Simulation summary

Crystal	Space group	Case	Functional	Remark	Result	measured
AuV₂	C2/m	-	HSE	without LO-TO splitting	highest phonon wavenumber at q = 0 (without LO–TO splitting) 318 cm⁻¹	-
Zn₂HgCdMg₂Te₆	P2	under biaxial strain of +2.4% in the (001) plane, other dimensions fixed	GGA-PBEsol	-	calculated electronic band gap 0.20 eV	-
LiRbSe	P4/nmm	lattice fixed to that of KLiSe	PET-OMat-S (machine-learned potential)	-	stiffness matrix element C44 10.99 GPa; Poisson's ratio from the Hill-averaged bulk and shear moduli 0.290; isotropic aggregate VP 3.682 km s⁻¹; polycrystalline shear wave velocity 2.002 km s⁻¹; Debye temperature from elastic wave velocities 227.6 K	-
gallium niobate	F4̄3m	-	HSE	-	calculated electronic band gap 6.57 eV	-
Al₂RhFe	P4/mmm	-	mBEEF	-	DOS within ~0.2 eV of EF 0.442 states/eV per atom; mean carrier speed at the Fermi energy 4.367 10⁵ m/s; DOS spin polarization near EF -37.39 %; maximum atom-resolved spin moment 0.304 Bohr magnetons	-
strontium scandate	Fd3̄m	lattice fixed to that of CaSc₂O₄	r²SCAN	-	calculated electronic band gap 4.13 eV	-
Ca₄AsSbO	I4mm	-	LDA	-	average electron effective mass 0.21 m₀	-
AuCsO₂	Cmcm	-	r²SCAN	-	static εr 6.3	-
K2ZnZrS4	P2/m	-	LDA	-	frequency of the lowest Γ-point optical mode (negative values denote imaginary frequencies) -36.54 cm⁻¹	-
Zn₂MgO₃	Cmc2₁	-	DSH	-	calculated direct gap Eg,dir 4.909 eV	Zn2MgO3 (alloy, P63mc): band gap = 3.99 eV (film, optical transmission)
Ta3NbRh4	I4/mmm	-	HSE12s	-	frequency of the lowest Γ-point optical mode (negative values denote imaginary frequencies) 71.78 cm⁻¹	-
AgCu	Pmmn	-	LDA	-	volume per atom 13.7 Å³/atom	-
NiYNS	R3̄m	-	optB86b-vdW	doubtful: it includes the strain energy of another functional's geometry	ΔEf -0.86 eV atom⁻¹	-
RuHfSc₄	P4/mmm	-	HSE	without LO-TO splitting	highest phonon wavenumber at q = 0 (without LO–TO splitting) 312 cm⁻¹	-
BeZnTe2	Pmc21	-	r²SCAN	-	frequency of the lowest Γ-point optical mode (negative values denote imaginary frequencies) 49.57 cm⁻¹; direction-averaged lattice contribution to the thermal conductivity at room temperature 16.36 W/m-K; direction-averaged lattice contribution to the thermal conductivity at room temperature with every element isotopically pure 17.52 W/m-K	-
AlRuBiLaO₆	R3	-	r²SCAN	-	DOS within ~0.2 eV of EF 0.410 states/eV per atom; DOS spin polarization near EF -99.91 %; maximum atom-resolved spin moment 0.652 Bohr magnetons	-
2H-MoTe2	P63/mmc	+2.4% shear strain between [11-20] and [0001]	HISS+SOC	-	calculated electronic band gap 1.14 eV	unstrained MoTe2 (2H (alpha), P63/mmc): band gap = 0.96 eV (77 K, scanning tunneling spectroscopy)
MoWNb₂	Cmm2	-	r²SCAN	-	bulk resistivity at room temperature 7.7 micro-ohm cm	-
ZrGe	Fm-3m	-	r²SCAN	-	unit-cell edge length a 5.471 angstrom; ρ 6.646 g cm⁻³; mean nearest-neighbour (NN) spacing 2.736 angstrom; d_min(Zr–any atom) 2.736 angstrom	-
TiCoAgCu	F-43m	-	MACE-MPA-0 (machine-learned potential)	-	frequency of the lowest Γ-point optical mode (negative values denote imaginary frequencies) 123.8 cm⁻¹	-
Zn₆SeTe₅	Pmm2	-	PET-MAD-S 1.6 (machine-learned potential)	-	Voigt–Reuss–Hill shear modulus 24.58 GPa; Young's modulus (Voigt–Reuss–Hill average) 63.10 GPa; Poisson's ratio from the Hill-averaged bulk and shear moduli 0.284; isotropic aggregate VP 3.820 km s⁻¹; polycrystalline shear wave velocity 2.099 km s⁻¹; Debye temperature from elastic wave velocities 230.7 K	-
CaAgSI	R-3m	-	LDA	-	volume per atom 25.6 Å³/atom	-
In₂MgSc₃	P4/mmm	-	r²SCAN	-	DOS within ~0.2 eV of EF 0.673 states/eV per atom; free-carrier plasma energy averaged over all directions 2.763 eV; intraband plasma energy for polarisation parallel to the basal plane 3.075 eV; c-axis Drude plasma frequency 1.998 eV; directionally averaged resistivity–mean free path product 22.32 10⁻¹⁶ Ω m²; product of resistivity and electron mean free path in the ab plane 18.75 10⁻¹⁶ Ω m²	-
Ge₅Si₂C	Cmm2	P = 12 GPa	r²SCAN	-	unit-cell edge length a 7.261 angstrom; b-axis lattice constant 7.300 angstrom; unit-cell parameter c 5.137 angstrom; ρ 5.261 g cm⁻³; mean nearest-neighbour (NN) spacing 2.101 angstrom; distance from carbon to the closest atom in its first coordination shell 1.939 angstrom	-
LaAuAs	P3m1	-	LDA	-	ΔEf -1.01 eV atom⁻¹	-
YSc2InN4	Pmmm	+2.25% biaxial strain in the (010) plane	HSE	-	calculated direct gap Eg,dir 1.721 eV	-
SnPtCa₂	P4/mmm	-	r²SCAN	doubtful	DOS within ~0.2 eV of EF 0.308 states/eV per atom; mean carrier speed at the Fermi energy 8.963 10⁵ m/s	-
potassium phosphide	P6₃/mmc	(0001) biaxial strain, ε = +1.2%	r²SCAN	-	calculated electronic band gap 0.60 eV	-
WNbTa₂C₂	P3m1	-	MS-B86bl	-	volume per atom 13.5 Å³/atom	-
Al₅InAsSb₅	P3m1	P = 3 GPa	r²SCAN	without LO-TO splitting	highest phonon wavenumber at q = 0 (without LO–TO splitting) 379 cm⁻¹	-
MoPtZn	P4mm	-	LDA	-	volume per atom 14.1 Å³/atom	-
Ga3Al3As4Sb2	Cm	-	HISS+SOC	-	calculated electronic band gap 0.92 eV	-